## HfNF (F-43m)
HSE results
theoretical smallest valence-to-conduction band gap at the same k-point: 5.581 eV

## HgZn2S3 (P3m1)
HSE06@PBE results
theoretical smallest valence-to-conduction band gap at the same k-point: 1.309 eV

## K2TaSbO6 (P4/mmm), at 4 GPa
HSE06@PBE results
theoretical smallest valence-to-conduction band gap at the same k-point: 3.301 eV

## HfZr3O8 (P-4m2), -2.4% uniaxial strain parallel to [001]
GGA-PBE results
theoretical smallest valence-to-conduction band gap at the same k-point: 3.989 eV

## LiC (Immm)
GW (G0W0 from PBE) results
theoretical smallest valence-to-conduction band gap at the same k-point: 5.597 eV

## YTaO4 (P-4m2), at 12 GPa
GGA-PBE results
theoretical smallest valence-to-conduction band gap at the same k-point: 2.952 eV
experiment: YTaO4 (C2/c) at ambient pressure: band gap = 5.0 eV (transmittance)

## Al3Ga3As4P2 (Cm)
HSE06@PBE results
theoretical smallest valence-to-conduction band gap at the same k-point: 2.090 eV

## BaTiO3 (Amm2)
r2SCAN0 results
theoretical smallest valence-to-conduction band gap at the same k-point: 5.071 eV
experiment: BaTiO3 (tetragonal, P4mm): smallest direct gap = 3.05 eV (single crystal, 298 K, from k^2 extrapolation, optical absorption edge)